Experimentally, bulk ZnTe (cubic, F-43m) has a band gap of 2.26 eV (300 K). At the HSEsol level, the (0 1 0) surface plane of ZnTe in Pmmn, no. 59 (6.6-Å-thick slab) shows a theoretical band gap E_g of 2.36 eV.

At the PET-OMAD-S (machine-learned potential) level, CuAuCaGe2 in I-4m2, no. 119 shows a B_0 of 81 GPa.

At the LDA level, CoCuCl3I in P1, no. 1 shows an electronic DOS in a window of about ±0.4 eV centered on the Fermi energy of 0.796 states/eV per atom, a spin polarisation near the Fermi level of -30.84 % and a maximum local spin moment of 2.417 Bohr magnetons.

According to rMS-RPBEl, the (001) surface of CuPdBiSe3 in P212121 (13.3 Å film) has a valence band maximum below the vacuum level of 4.86 eV.

According to r²SCAN, the (11-20) surface plane of LaCsTe2 in R-3m, no. 166 (11.7-Å-thick slab) has a valence band maximum below the vacuum level of 4.23 eV.

At the HISS level, the (1 1 0) surface plane of Au5Ti3 in P4/mmm, no. 123 (7.2-Å-thick slab) (remark: doubtful) shows a vacuum work function of 4.30 eV.

At the HSEsol level, a thin film exposing the (100) face of ZnSrAsF (ca. 8 Å thick, outermost arsenic exchanged for phosphorus) shows a theoretical band gap E_g of 1.81 eV.

At the HSE06 level, the (1 1 0) surface plane of InTlF3 in C2/m, no. 12 (16.7-Å-thick slab) shows an E_vac − E_CBM of 2.95 eV.

According to SCAN, a neutral Se vacancy in Cr5Te6Se2 in C2/m (26-atom cell, from the pure elements) (remark: doubtful: it includes the strain energy of another functional's geometry) has a formation enthalpy of 2.24 eV.

At the r²SCAN+rVV10+SOC level, In5CoHf in P4/mmm, no. 123 shows an electronic DOS in a window of about ±0.4 eV centered on the Fermi energy of 0.429 states/eV per atom.

At the SevenNet-0 (machine-learned potential) level, ZnLiRbO2 in C2/m, no. 12 shows a Voigt–Reuss–Hill shear modulus of 16.73 GPa, a Young's modulus (Voigt–Reuss–Hill average) of 45.13 GPa, a Hill-averaged Poisson ratio of 0.349, a speed of sound (longitudinal, polycrystalline) of 4.069 km/s, a v_t (polycrystal) of 1.962 km/s and a θ_D from the mean sound velocity of 269.3 K.

At the rev-vdW-DF2 level, Cr2NbS6 in C2/m, no. 12 shows an electronic DOS in a window of about ±0.4 eV centered on the Fermi energy of 0.529 states/eV per atom, a spin polarisation near the Fermi level of 40.60 % and a maximum local spin moment of 2.339 Bohr magnetons.

When Cd0.25Zn0.75S (alloy, P63mc) is measured, the band gap is 3.2 eV (film, optical absorption). According to HSE06, Zn3CdS4 in P-4m2, no. 115 has a theoretical largest gap near E_F of 2.854 eV and a theoretical electronic gap between occupied and empty levels of 2.854 eV.

At the r²SCAN level, the (100) surface of CsCaMnCl6 in C2 (13.8 Å film) shows a valence band maximum below the vacuum level of 7.04 eV.

According to PBEsol, Se_Cl in InMgCl3 in Pm-3m, no. 221 (1 in every 24 substituted) (remark: doubtful: the cell's symmetry or starting geometry may have kept it from a lower structure) has a theoretical largest gap near E_F of 2.662 eV and a theoretical electronic gap between occupied and empty levels of 0.000 eV.

At the LDA level, the (1 1 0) surface plane of CoMoSi in F-43m, no. 216 (5.8-Å-thick slab) (remark: doubtful: it includes the strain energy of another functional's geometry) shows a γ_surf of 2.54 J/m^2.